Computed values

DFT (r2SCAN) run on KBiF6 (P42/mcm) finished: cell volume per atom = 18 A^3/atom [experiment: KBiF6 (P-4c2): volume = 17.33 Å³/atom (diffraction)]